Within PBE, Zn3Cd3TeS2Se3 (space group P31m) is found to have an E_form of -0.62 eV per atom.

Within HSE06, a sheet of MnCdCl4 (in-plane uniaxial ε = +2%, ⊥ shortest lattice translation, other dimensions kept constant) is found to have a theoretical energy gap of 4.58 eV.

AgCu2F3 (space group P-3m1) was studied in r2SCAN, where its net magnetization equals 0.06 μB/atom.

Ti2BaSrO6 (space group Fm-3m) was studied in PW91, where its theoretical direct gap E_g,dir equals 1.755 eV. Experimentally, Ti2BaSrO6 (alloy, Pm-3m) has a smallest direct gap of 3.96 eV (film, optical transmittance).

Within PBEsol, a sheet of vanadium ditelluride (fixed CrTe2 cell) is found to have an E_vac − E_F of 4.65 eV.

rock-salt TaC (space group Fm-3m) was studied in PBE, where its bulk modulus K equals 326 GPa. Measurements on it find a bulk modulus of 330 GPa (298 K, isothermal).

Within PBE, Ni2PtCoRu4 (space group P4/mmm) is found to have a D(E) averaged from about 0.2 eV below to about 0.2 eV above E_F of 1.325 states/eV per atom, a spin polarization near E_F of -5.82 % and a highest spin magnetic moment among all atomic sites of 1.340 Bohr magnetons.

ordered CdSe0.5Te0.5 (space group P2) was studied in MACE-MPA-0 (machine-learned potential), where its E_form equals -0.44 eV per atom.

Within LDA, Ga2Cu4Hf3 (space group P-62m) is found to have a D(E) averaged from about 0.2 eV below to about 0.2 eV above E_F of 0.491 states/eV per atom.

Within GLLB-SC, delafossite copper tantalum nitride (-0.8% equibiaxial strain in (10-10)) is found to have a directionally averaged hole effective mass (harmonic mean) of 0.442 m0.

Within rev-vdW-DF2, SnGeSSe (space group Pm) (-1% biaxial strain in the (001) plane) is found to have an average volume per atom of 23.8 A^3/atom.

Within optB88-vdW, chromium phosphide (space group P63/mmc) is found to have a D(E) averaged from about 0.2 eV below to about 0.2 eV above E_F of 0.632 states/eV per atom and a Fermi-surface average of v_F of 3.368 10⁵ m/s.

Sc3Li2NaN3Cl3 (space group Cm) (+2.4% equibiaxial strain in (010)) was studied in r2SCAN+rVV10, where its elastic strain energy equals 7.231 meV/atom and its mean biaxial stress (tension positive) equals 3.128 GPa.

Y2GaVO7 (space group Cm) was studied in SevenNet-l3i5 (machine-learned potential), where its bulk modulus K equals 108 GPa.

Within PBE, Nb2TaCN2 (space group C2/m) (at 8 GPa) is found to have a D(E) averaged from about 0.4 eV below to about 0.4 eV above E_F of 0.416 states/eV per atom.

zinc aluminum selenide (space group I-4) (-1% axial strain in the [001] direction) was studied in r2SCAN, where its theoretical energy gap equals 2.86 eV. As measured, unstrained ZnAl2Se4 (I-4) has a band gap of 3.5 eV (single crystal, 298 K).